Simulation summary

## InGaSe2, sheet, -1% uniaxial strain along a shortest lattice vector
GGA-PBEsol results
lowest optical phonon at the zone centre (negative if imaginary): 44.16 cm⁻¹

## B2 NiAl in Pm-3m, at 3 GPa
GGA-PBEsol results
volume: 11.5 Å³ per atom
measured: NiAl (Pm-3m) at ambient pressure: volume 11.96 Å³/atom (diffraction)

## CdMnSSe in Cm, +1.2% shear strain between [010] and [001]
GGA-PBEsol results
mean distance to the nearest neighbour: 2.422 Å
shortest distance from Cd to its first shell of neighbours: 2.520 Å
longest distance from Cd to its first shell of neighbours: 2.636 Å

## tetragonal barium metatitanate, (100) plane strained biaxially by -1.5%
LAK results
electron effective mass: 0.71 electron masses
measured: unstrained BaTiO3 (P4mm): electron mass 6.5 m_e

## VMoN2 in P63/mmc
LDA results
calculated band gap: 0.00 eV

## cubic columbium in Im-3m, #229, at a pressure of 2 GPa
MACE-MPA-0 (machine-learned potential) results
volume: 18.0 Å³ per atom
measured: Nb (Im-3m) at ambient pressure: volume 17.98 Å³/atom (diffraction)

## LaLuSc2O6 in P-3m1
r²SCAN results
calculated smallest direct gap: 3.536 eV

## monoclinic ordered WS0.5Se1.5 in C2/m, #12, (100) plane strained biaxially by +1%
GFN1-xTB (tight binding) results
volume: 18.7 Å³ per atom

## Fe3Pt2Ni3 in P4mm
EAM (force field) results
volume: 11.6 Å³ per atom

## tetragonal ordered AlP0.8As0.2 in I-4, #82
r²SCAN results
remark: without LO-TO splitting
highest zone-center phonon: 435 cm⁻¹

## cubic Zn4Cu4AsP3 in P-43m, #215, (001) plane strained biaxially by +1.5%
r2SCAN+rVV10 results
density of states within about 0.4 eV of the Fermi level: 0.060 states/eV per atom
mean in-plane stress, positive in tension: 1.437 GPa

## cubic BiFeSrBaO6 in F-43m, #216, (001) plane strained biaxially by +1.2%
GGA-PBEsol results
remark: not the ground state; doubtful
density of states within about 0.2 eV of the Fermi level: 0.121 states/eV per atom
spin polarisation near the Fermi level: -76.97 %

## vacancy-ordered double perovskite cesium hexachlorotellurate(IV), (001) plane strained biaxially by +2%
GGA-PBEsol results
lowest optical phonon at the zone centre (negative if imaginary): 33.01 cm⁻¹
mean electronic relative permittivity: 3.326
long-wavelength refractive index (mean over directions): 1.824
birefringence (extraordinary less ordinary index): 0.000

## rhombohedral PdCo in R-3m, #166, (10-10) plane strained biaxially by +1.5%
GGA-PBEsol results
magnetic moment: 1.12 μB per atom
measured: unstrained PdCo (phase not stated): saturation moment per atom 1.16 μB

## monoclinic Mn2Rb2Cs2O5 in C2/c, #15
PBE+U results
magnetic moment: 0.73 μB per atom

## monoclinic HfSiN2O in Cm, #8, lattice parameters set to GeSiN2O values
HSE results
calculated smallest direct gap: 4.785 eV